Simulation summary

- tetragonal (P42/nmc) Hf0.75Zr0.25O2 with Ca on 3.12% of the cation sites and compensating vacancies on 1.56% of the O sites, stress-free, one quasi-random Hf23Zr8CaO63 cell: r2SCAN+rVV10 effective coordination number of O 3.3, mean bond length of O 2.144 Å
- amorphous In-Ga-Zn oxide (In:Ga:Zn = 1:3:6), O atom (bonded to 1 Ga and 2 Zn at 1.81 to 1.97 Å) (the lower in coupling of 2 such), defect-free, quenched sample 8: r2SCAN with semicore states (remark: such values missed their lab check; a learned potential made the glass; the sign means little, as η is near 1) quadrupole coupling C_Q of ¹⁷O -4.45 MHz
- rock-salt magnesium oxide, complex formed by titanium on the magnesium site and lithium on the magnesium site (TiMg–LiMg), in its lowest form at each charge: r2SCAN (remark: not checked against measurements) transition level above valence band (0/-1) 4.68 eV, pressure coefficient of the transition level's height above the valence band (0/-1) 19 meV/GPa, pressure coefficient of the transition level's depth below the conduction band (0/-1) 42 meV/GPa
- OH-covered amorphous SiO<sub>2</sub> (4.1 nm⁻²), etch step (*O)SiF3 + HCl(g) + H2O(g) → *OH + H2O(g) + SiClF3(g) (HCl breaking the last Si-O back bond, with H2O as the proton's relay; once the site has reacted with 2 HF), at a site where one Si atom starts bonded to F at 1.56, F at 1.57, F at 1.57, O at 1.60 Å, 1.45 nm² cell: rev-vdW-DF2//r2SCAN+rVV10 (remark: not checked against measurements; one patch of a glass that a learned potential made; one site of one small amorphous model; the surface is metastable, as it has a lower form) reaction energy (from the separated reactants to the separated products) 0.25 eV, reaction energy (from the separated reactants to the adsorbed products, before desorption) -0.34 eV, desorption energy of both gaseous products 0.59 eV
- a-InZnO (In:Zn = 1:3), O atom (bonded to 1 In and 2 Zn; to 1 In and 3 Zn without the defect; 2.77 Å from the defect) at interstitial H (charge -1; as H on metal; nearest metals Zn at 1.6 Å, In at 1.9 Å, Zn at 2.7 Å, Zn at 3.0 Å and Zn at 3.1 Å): LAK on r2SCAN geometries (remark: such values missed their lab check; a learned potential made the glass; usually not the lowest form at this charge) quadrupole coupling C_Q of ¹⁷O 4.36 MHz
- diffusion of Bi along the fcc Rh Σ5 (310)[001] symmetric tilt GB: RPBE (remark: the same calculation in r2SCAN missed its lab check; may depend on the cell's width) activation energy in the easiest direction minus the bulk's -0.94 eV, activation energy in the easiest direction minus the bulk's, plus the segregation energy -2.07 eV
- indium phosphide (InP) [F-43m, No. 216], periodically ordered alloy containing 1 Be_In per 8 In lattice sites, neutral In7BeP8 cell of symmetry F-43m, in shear on (111) along [11-2], other stresses relaxed: PBEsol true shear stress (at 21% shear strain) 3.40 GPa, true shear stress (at 24.5% shear strain) 3.69 GPa, true shear stress (at 28% shear strain) 3.91 GPa, true shear stress (at 31.5% shear strain) 4.08 GPa, true shear stress (at 35% shear strain) 4.17 GPa, true shear stress (at 38.5% shear strain) 4.13 GPa
- H/In<sub>0.5</sub>Ga<sub>0.5</sub>P(001)-2×2, band of the P-H stretch of PH bonded to Ga, In and P (one mode per cell) at the reacting site before the step PH3(g) + H* → PH2* + H2(g) (at a surface P atom; with one H on each dimer), 1.3 nm² cell: r2SCAN+rVV10 (remark: not checked against measurements) infrared intensity (per cell, field normal to the surface) 1.8 km/mol
- tBuOH adsorbed on bare monoclinic ZrO2(-111), coverage 0.75 per nm², intact: r2SCAN+rVV10 (remark: at best metastable, as a reacted form is lower in r2SCAN+rVV10) adsorption energy (negative if bound) -1.59 eV
- B in-diffusion at the Al-terminated (110) surface of γ-TiAl, indices of the four-atom cell, 1.5 B atoms/nm², from its most stable site on the surface to that up to 2.15 Å deep: RPBE + harmonic transition-state theory on rescaled rev-vdW-DF2 geometries and vibrations (remark: not checked against measurements) log10 of the rate constant in s⁻¹ (200 °C) 1.5, log10 of the rate constant in s⁻¹ (300 °C) 3.5, log10 of the rate constant in s⁻¹ (400 °C) 4.9
- the reaction SiH3N(CH3)2* → N(CH3)2* + SiH3* on Co/Si-terminated CoSi(100) precovered with 3.2 Me-amd per nm², 1.56 nm² cell, Me-amd: N,N'-dimethylacetamidinate: rev-vdW-DF2 (remark: this method missed its lab check on clean surfaces' barriers; it may split as it lands; the layer has a lower arrangement that the search missed; only an estimate, as no saddle converged) activation barrier from the adsorbed reactant 1.84 eV
- GaN(10-10):OH,H (one OH per top Ga, one H per top N) + 4.1 HCl nm⁻², 0.99 nm² cell: r2SCAN+rVV10 (remark: a rebuilt layer, which a real surface needn't reach) mean Bader charge (added Cl bonded to 1 Ga) -0.63 e, mean Cl-Ga bond length (added Cl bonded to 1 Ga) 2.187 Å
- Mo(110) (clean), band of the rock of CH2 bonded to C and three Mo (one mode per cell) at the reacting site before the step Et* + H* → C2H6 (earlier: C2H6 dissociates at a bond to H), 1.1 nm² cell: r2SCAN+rVV10 (remark: such values missed their lab check in r2SCAN+rVV10) harmonic wavenumber 648 cm-1, harmonic wavenumber with D in place of H 484 cm-1
- Pb-substituted Ruddlesden-Popper Sr<sub>5</sub>Ti<sub>4</sub>O<sub>13</sub> (1 Pb on Sr sites per 2 f.u.), stress-free, space group P1, the ideal Ruddlesden-Popper cell's axes a ≤ b: LDA (remark: the same calculation in PBEsol on the r2SCAN+rVV10 structure missed its lab check) optical permittivity along a 6.17, optical permittivity along b 6.13, optical permittivity along c 5.98
- monoclinic hafnium oxide, complex formed by indium on the hafnium site and indium on the hafnium site (InHf–InHf), charge 0: r2SCAN (remark: such values missed their lab check) initial-state O 1s binding-energy shift from the perfect crystal (one atom 1.3 Å from the defect's centre) -0.02 eV, initial-state O 1s binding-energy shift from the perfect crystal (one atom 2.0 Å from the defect's centre) 2.42 eV, initial-state O 1s binding-energy shift from the perfect crystal (one atom 2.4 Å from the defect's centre) -0.11 eV, initial-state O 1s binding-energy shift from the perfect crystal (one atom 2.7 Å from the defect's centre) 0.01 eV, initial-state O 1s binding-energy shift from the perfect crystal (one atom 2.9 Å from the defect's centre) -0.10 eV, initial-state O 1s binding-energy shift from the perfect crystal (one atom 3.0 Å from the defect's centre) -0.10 eV
- InAl7N8 [Cm], Pt on Al's site, an ordered alloy, on the 2a site with 4 N neighbours at a mean 1.91 Å: DD-RSH-CAM (remark: a charge may not be stable) highest stable charge 3 e
- θ-Al2O3 [C2/m], Ga on Al's site next to interstitial H, charge +1, C1 symmetry: RPBE at r2SCAN's lattice bond length H-O (the shortest at the defect, 100-site cell, one k-point) 1.096 Å, distance H···O (to the nearest acceptor that the defect's H faces, 100-site cell, one k-point) 1.347 Å
- 3C-SiC [F-43m], P on Si's site next to interstitial H, 3C polytype, charge 0, C3v symmetry, local vibrational mode: the 2nd highest of 4 found about its light atoms: HSE06 at r2SCAN's lattice (remark: the defect has a further local mode, which wasn't calculated) harmonic wavenumber 1407 cm-1
- gaseous SiMe3(SMe), name: (methanethiolato)trimethylsilane: G0W0@ωB97X-D3(BJ)//ωB97X-D3(BJ) binding energy of occupied level 7 (counted from the highest, with levels of like energy grouped) 14.4 eV, binding energy of occupied level 8 (counted from the highest, with levels of like energy grouped) 14.6 eV, binding energy of occupied level 9 (counted from the highest, with levels of like energy grouped) 15.0 eV, binding energy of occupied level 10 (counted from the highest, with levels of like energy grouped) 15.8 eV
- tin disulfide (SnS<sub>2</sub>) [P-3m1, No. 164], 1T polytype, in tension along [2-1-10], other stresses relaxed: r2SCAN+rVV10 distance between the Sn-S neighbours that the load stretches most (at 12.5% tensile strain) 2.701 Å, distance between the Sn-S neighbours that the load stretches most (at 15% tensile strain) 2.730 Å
- reaction Me-amd* → CH3CNCH3* + CH3N* on Co/Si-terminated CoSi2(110), Me-amd: N,N'-dimethylacetamidinate: optB88-vdW//rev-vdW-DF2 (remark: not checked against measurements) reaction energy (each species adsorbed separately) -0.73 eV
- an O vacancy near the interface of amorphous SiO2 on monolayer MoS2, 7.5 Å into the amorphous SiO2 from interface 1, at a site bonded to 2 Si: r2SCAN+rVV10 (remark: one site in one model; shallow levels aren't counted) stable charge across the gap of monolayer MoS2 0.00 e
- system of one H atom and an unsupported 1H-WSe<sub>2</sub> monolayer with one vacant Se site in its upper face, where it lands from above: RPBE-D3(0) on r2SCAN+rVV10 geometries net spin moment 1 μB
- F-43m phase of InP with Hg-for-In substitution at 6.25% of the In positions (doping level 1.2×10²¹ cm⁻³), periodic array of neutral dopants, at the undoped r2SCAN+rVV10 lattice, no spin-orbit coupling: r2SCAN (remark: not checked against measurements) number of free holes per dopant 1
- zinc-blende gallium arsenide, complex formed by beryllium on the gallium site and an arsenic antisite on the gallium site (BeGa–AsGa), charge 0, spin 1/2, about Cs symmetry: r2SCAN on HSE06 geometries net spin on all the As atoms 0.86 electrons, net spin on all the Be atoms 0.01 electrons, net spin on all the Ga atoms 0.13 electrons
- zinc-blende GaP [F-43m], interstitial As, charge -1, no free-carrier scattering, 1e20 defects/cm³: HSE06 (partly with r2SCAN force constants) + T-matrix and Boltzmann transport (remark: the same calculation in r2SCAN missed its lab check on dopants that give free carriers; the defect's scattering is probably a little low; from a small supercell, whose images affect the defect strongly) lattice thermal conductivity at 300 K (with only the defect's force-constant change, as if it had no mass) 26.8 W/(m K)
- SiHF<sub>3</sub>* dissociation to SiF<sub>3</sub>* + H* over Si-terminated HfSi(210) (lattice constants b < c < a): rev-vdW-DF2 (remark: this method missed its lab check) activation barrier from the adsorbed reactant 0.13 eV, energy of the transition state relative to the gas-phase reactant -0.91 eV
- gaseous Co(NH2)(iPr-amd), name: amido(N,N'-diisopropylacetamidinato)cobalt: binary-encounter-Bethe (BEB) theory on Hartree-Fock orbitals with an ωB97M-V threshold (remark: not checked against measurements; its ionization threshold is unsure) total electron-impact ionization cross section at 8 eV 0.0265 Å², total electron-impact ionization cross section at 10 eV 0.448 Å², total electron-impact ionization cross section at 12 eV 1.22 Å², total electron-impact ionization cross section at 15 eV 3.39 Å², total electron-impact ionization cross section at 20 eV 9.21 Å², total electron-impact ionization cross section at 30 eV 18.3 Å²
- hydroxylated w-ZnO(0001) with a bridging OH coverage of 5.6 nm⁻², C atom (in CHO2; bonded to H and 2 O) of the adsorbed product of the step OH* + HCOOH → O2CH* + H2O, coverage 0.92 per nm²: r2SCAN on r2SCAN+rVV10 geometries (remark: the slab has an unscreened polarization field; the product may have lower forms; less sure, as electrons probably drifted into a level that the hole pulls down) Bader charge of C (with the core hole, counting its charge) 0.45 e, adsorbate's gain of Bader electrons with the core hole (which overstates the charge transfer) 0.47
- c-silicon, complex formed by a silicon self-interstitial and a substitutional antimony dopant (Si<sub>i</sub>–Sb<sub>Si</sub>), net spin 1 μB at charge 0 and 0 μB at charge -1: r2SCAN (remark: it has rearranged away from the named sites; such barriers missed their lab check, and real ones can be far lower) classical capture barrier from the configuration-coordinate curves (electron capture at charge 0) 0.29 eV, Marcus capture barrier (electron capture at charge 0) 0.21 eV, Marcus capture barrier (hole capture at charge -1) 2.08 eV
- rearranged bare C54-TiSi<sub>2</sub>(001) carrying 0.6 adsorbed Br per nm², 1.57 nm² cell: r2SCAN+rVV10 (remark: a rebuilt layer, which a real surface needn't reach; from a provisional projection) mean Br-Ti ICOHP (added Br bonded to 2 Ti) -2.56 eV, mean Br-Ti bond order ICOBI (added Br bonded to 2 Ti) 0.46
- PtCoO2 [R-3m], delafossite structure: r2SCAN lattice constant a 2.823 Å, lattice constant c 17.803 Å; vs experiment: a = 2.82, c = 17.8 Å (delafossite)